First-principles data

compound	symmetry	case	method	remark	result	experimental value
(SOF<sub>3</sub>)(BF<sub>4</sub>)	R3m, #160	-	r2SCAN+rVV10	-	K<sub>0</sub> 23 GPa	-
silver niobate (AgNbO<sub>3</sub>)	R3c, #161	-	a fit to the RPA's screening (on r2SCAN's bands)	-	screening wave vector 1.46 Å⁻¹	-
KCdWTe2Cl3	P3	-	r2SCAN with spin-orbit coupling	-	r2SCAN spin splitting at the valence band maximum 491 meV; CB-edge spin splitting Δ<sub>c</sub> from r2SCAN 59 meV; valley splitting energy at the top of the valence band with the r2SCAN meta-GGA 491 meV	-
wurtzite beryllium sulfide	-	gap: G0W0	MPB, on r2SCAN+rVV10 with the gap of G0W0@r2SCAN	-	lower wavelength bound of a waveguide's anomalous-dispersion regime 521 nm	-
2H-silicon carbide	P6<sub>3</sub>mc, #186	-	r2SCAN+rVV10	-	position of the strongest Raman peak above 50 cm⁻¹ 776 cm⁻¹; differential Raman cross-section per unit volume of the most intense peak above 50 cm⁻¹ 73.2 10⁻⁹ per cm and steradian; total Raman dS/dΩ (non-LO modes with ω > 50 cm⁻¹) 147.7 10⁻⁹ per cm and steradian; area of the most intense Raman band as a percentage of the total spectral area 50 %; ω<sub>max</sub>(Γ) without LO-TO splitting 848 cm⁻¹	SiC (3C (zinc blende), F-43m): highest zone-centre phonon = 797.5 cm⁻¹ (292 K, FTIR reflectance)
Be<sub>3</sub>SeS<sub>2</sub>	Imm2, #44	-	HSE06	-	atomic volume 15 Å^3/atom	-
CaGe<sub>2</sub>(BO<sub>3</sub>)<sub>2</sub>	R-3, #148	-	HSE06	-	formation enthalpy -2.2 eV/atom	-
TiV5O8	Cm	-	r2SCAN+U	the magnetic order is undecided	net magnetization 0.1 Bohr magnetons per atom	-
NaSm<sub>3</sub>SiS<sub>7</sub>	P6<sub>3</sub>, #173	-	HSE06	-	atomic volume 21 Å^3/atom	-
Cd7Ga3Sb3S7	Pmm2	carriers: holes	HSE06 with spin-orbit coupling where it matters, at 300 K	-	HSE06 hole DOS mass 0.46 m_e	-
marcasite-type ruthenium ditelluride(101) slab	Pnnm, #58	-	r²SCAN	-	surface energy γ 0.7 J/m2	-
Mg<sub>2</sub>CrH<sub>6</sub>	C2/c, #15	wavelength: 193	HSE06 with independent particles	-	α at 193 nm based on the HSE06 electronic structure 55.84 per μm; HSE06 high-frequency dielectric constant in the independent-particle approximation 5.20	-
PdCu<sub>3</sub>	I4/mmm, #139	-	r²SCAN	-	calculated density 9.96 g/cm³; energy relative to the most stable decomposition products -11 meV per atom; cohesion energy 4.04 eV/atom; DOS(E<sub>F</sub>) 0.30 per eV per atom	-
MgCoB<sub>4</sub>	Cmmm, #65	spin-orbit: if heavy	isotropic Eliashberg theory in r2SCAN	-	superconducting critical temperature T<sub>c</sub> (isotropic Migdal–Eliashberg, r2SCAN, with any spin–orbit coupling correction) 0.0 K	-
NaHg6Zn	I-42m	-	r2SCAN+rVV10	-	atomic volume 25 Å^3/atom	-
AgCu<sub>2</sub>TaSe<sub>4</sub>	P-42m, #111	temperature: 600, bands: hse06, carriers: holes, doping: 19	strained cells' levels (r2SCAN, without spin-orbit coupling)	-	deformation potential constant for holes 0.9 eV	-